FeCoNi (I4mm), at 12 GPa; DFT (PBEsol); net magnetic moment: 1.58 μB/atom; vs experimental value: Fe0.333Co0.333Ni0.333 (alloy, Fm-3m) at ambient pressure: saturation moment per atom = 1.702 μB (5 K, SQUID magnetometry)
Ba2CuWO6 (Fm-3m); DFT (LDA); net magnetic moment: 0.00 μB/atom
EuTe (Fm-3m, no. 225); r²SCAN+rVV10; net magnetic moment: 3.50 μB/atom
CrTiCN (Cm), +1.2% shear strain between [001] and [010]; DFT (PBE); net magnetic moment: 0.00 μB/atom
Mn<sub>2</sub>BiCl (P3m1, no. 156), 6 GPa; DFT (PBE); net magnetic moment: 0.00 μB/atom
Ruddlesden–Popper K<sub>2</sub>NiF<sub>4</sub>; PBE0; net magnetic moment: 0.00 μB/atom
Rb6V2O7 (P21/c); DFT (r2SCAN); net magnetic moment: 0.00 μB/atom
CoBr2, sheet, +1.5% biaxial strain in its plane; MS2; net magnetic moment: 1.00 μB/atom
Mn<sub>2</sub>Ni<sub>4</sub>InGa (R-3m, no. 166), uniaxial [1-100] strain of -1.2%; DFT (r2SCAN); net magnetic moment: 1.16 μB/atom; vs experimental value: unstrained Mn2Ni4InGa (alloy, Fm-3m): saturation moment per atom = 1.034 μB (6 K, SQUID magnetometry)
YScFe4 (F-43m), -1.5% biaxial strain in the (001) plane; DFT (r2SCAN); net magnetic moment: 1.11 μB/atom
NaMnVF<sub>6</sub> (P4<sub>2</sub>nm, no. 102); hybrid DFT (HSE06); net magnetic moment: 0.78 μB/atom
Mn<sub>2</sub>CuAuIn<sub>8</sub> (P422, no. 89), +2% [110] uniaxial strain, lateral dimensions fixed; DFT (PBE); net magnetic moment: 0.02 μB/atom